Computed values

compound & space group & system & lab value & functional & remark & result \\
\hline
monoclinic PtPdSe₄ & P2₁/c & under uniaxial strain of -1% in the [001] direction & - & rev-vdW-DF2 & - & longest Pt bond length in the first coordination shell 2.468 angstrom; mean transverse normal strain 0.351 % \\
monoclinic TaV₃Si₃Ge & Pm & - & - & PBEsol & - & volume 13.9 Å³/atom \\
ZrPtS₃Se & - & free-standing 2D crystal & - & HSE03 & doubtful & ionization energy 6.55 eV \\
sigma-nickel pyrophosphate & P2₁/c & - & - & PBE+U & not the ground state & theoretical electronic band gap 3.46 eV \\
orthorhombic Sc₃In₂N₅ & Immm & at p = 20 GPa & - & LDA & - & volume 10.5 Å³/atom \\
monoclinic Hf₂GeSiO₈ & C2/m & - & - & PBE & - & theoretical min. direct gap 1.545 eV \\
tetragonal Ba₂TiTaO₆ & P4/mmm & (001) biaxial strain, ε = +1% & - & PBEsol & - & a-axis lattice constant 4.073 angstrom; c-axis lattice parameter 8.024 angstrom; mass per unit volume 7.477 g/cm^3; average nearest-neighbor distance ⟨d_NN⟩ 2.172 angstrom; shortest Ta–neighbor distance in the first coordination shell 1.993 angstrom; longest Ta bond length in the first coordination shell 2.037 angstrom \\
tetragonal Co₂PtNi₅ & P4/mmm & - & - & SevenNet-l3i5 (machine-learned potential) & - & elastic constant C44 137.9 GPa; polycrystalline Poisson's ratio ν (Hill average) 0.327; isotropic aggregate V_P 5.838 km s⁻¹; aggregate shear-wave velocity V_S 2.962 km s⁻¹; Debye temperature from elastic constants 438.2 K \\
hexagonal TiMn₂ & P6₃/mmc & under biaxial strain of +2.4% in the (0001) plane, other dimensions fixed & - & r2SCAN & doubtful: it relaxed to a cell whose proportions differ from the given one's by over 8% & theoretical electronic band gap 0.00 eV \\
tetragonal Ca₂BiTaO₆ & P4/mmm & - & - & PBEsol & - & formation energy per atom -2.33 eV atom⁻¹ \\
monoclinic MgZnSn₂O₆ & Cm & - & - & MACE-MPA-0 (machine-learned potential) & - & Voigt–Reuss–Hill shear modulus 29.06 GPa; Young's modulus E in the Hill approximation 70.97 GPa; polycrystalline Poisson's ratio ν (Hill average) 0.221; isotropic aggregate V_P 3.850 km s⁻¹; aggregate shear-wave velocity V_S 2.303 km s⁻¹; Debye temperature from elastic constants 324.2 K \\
tetragonal HfSe₂ (hafnium diselenide) & I4̄2d & - & - & PBEsol & doubtful & orientationally averaged effective hole mass (harmonic average) 2.146 m_e \\
trigonal InGa₂N₃ & P3m1 & - & - & r2SCAN & - & theoretical min. direct gap 0.804 eV \\
orthorhombic ZrTaNb₂N₄ & Pmm2 & under biaxial strain of -3% in the (001) plane, other dimensions fixed & - & r2SCAN & - & average nearest-neighbor distance ⟨d_NN⟩ 2.164 angstrom; shortest Ta–neighbor distance in the first coordination shell 2.176 angstrom; longest Ta bond length in the first coordination shell 2.189 angstrom \\
orthorhombic TaZn₂ & Cmmm & - & - & PET-OMat-S (machine-learned potential) & - & volume 15.6 Å³/atom \\
tetragonal WRu₂Co & P4/mmm & - & - & MACE-MPA-0 (machine-learned potential) & - & elastic constant C44 190.5 GPa; polycrystalline Poisson's ratio ν (Hill average) 0.289; isotropic aggregate V_P 6.145 km s⁻¹; aggregate shear-wave velocity V_S 3.347 km s⁻¹; Debye temperature from elastic constants 466.7 K \\
rhombohedral Ga₃AlO₆ & R3 & under uniaxial strain of +2.4% in the [11̄00] direction & Al0.5Ga1.5O3 (alloy, monoclinic beta, C2/m): band gap 5.15 eV (film, XPS energy loss onset) & HSE06@PBE & - & theoretical min. direct gap 5.030 eV \\
rhombohedral ScCdInO₄ & R3m & - & - & PBEsol & - & Debye temperature from elastic constants 350.4 K \\
trigonal Ge₂V₂Te₅ & P3̄m1 & 43% unlike-species pairs, P3̄m1 ordering & - & vdW-DF-C09 & - & largest local magnetic moment (spin contribution) 2.459 μ_B \\
rhombohedral TiBiFe₂O₆ & R3 & under uniaxial strain of -1.5% in the [0001] direction & - & PBEsol & not the ground state & mean transverse normal strain 0.415 % \\
MgTiO3 & P4mm & - & MgTiO3 (rhombohedral, R-3): density 3.84 g/cm³ & PBE & - & mass per unit volume 3.084 g/cm^3; average nearest-neighbor distance ⟨d_NN⟩ 1.887 angstrom; a-axis lattice constant 3.727 angstrom; c-axis lattice parameter 4.657 angstrom; mean distance between the magnesium site and the 12 closest atoms 2.695 angstrom \\
hexagonal ditantalum nitride & P3̄1m & under uniaxial strain of +2.4% in the [0001] direction & unstrained Ta2N (P-31m): a = 5.285, c = 4.919 Å; unstrained Ta2N (P63/mmc): density 15.6 g/cm³ (300 K, bulk material) & PBE & - & a-axis lattice constant 5.276 angstrom; c-axis lattice parameter 5.080 angstrom; mass per unit volume 15.29 g/cm^3; average nearest-neighbor distance ⟨d_NN⟩ 2.165 angstrom; shortest Ta–neighbor distance in the first coordination shell 2.161 angstrom; longest Ta bond length in the first coordination shell 2.178 angstrom \\
hexagonal TlScS₂ & P6₃/mmc & under biaxial strain of +2% in the (0001) plane, other dimensions fixed & - & PBEsol & - & strain energy 6.917 meV/atom; mean in-plane stress σ_∥ (positive = tensile) 2.400 GPa \\
orthorhombic Na₃In₃P₂ & Pmmm & - & - & PBEsol & - & mass per unit volume 3.270 g/cm^3; average nearest-neighbor distance ⟨d_NN⟩ 2.805 angstrom; a-axis lattice constant 5.074 angstrom; unit-cell edge length b 5.396 angstrom; c-axis lattice parameter 8.816 angstrom; mean distance between the In site and its first-shell neighbors 2.904 angstrom \\